Calculated properties

With HSE06 hybrid DFT, we obtain for Cd3Be2Se2Te3 in R3m a calculated band gap of 1.4 eV.
Calculations on CoCl2 (cobalt chloride) in P-3m1 with DFT-LDA yield a volume of 18 Å³/atom. Experimentally, CoCl2 (R-3m) has a volume of 21.09 Å³/atom (diffraction).
With PBEsol+DMFT, we obtain for CoCsO2 in Fd-3m a largest lasting moment of a d shell in the paramagnet of 3.614 μB and a largest instantaneous moment of a d shell of 3.658 μB.
Calculations on In3Pd2 in P-3m1 ((10-10)-plane biaxial strain: -1%) with DFT (PBEsol) (remark: doubtful) yield an energy relative to the unstrained cell of 2.380 meV/atom.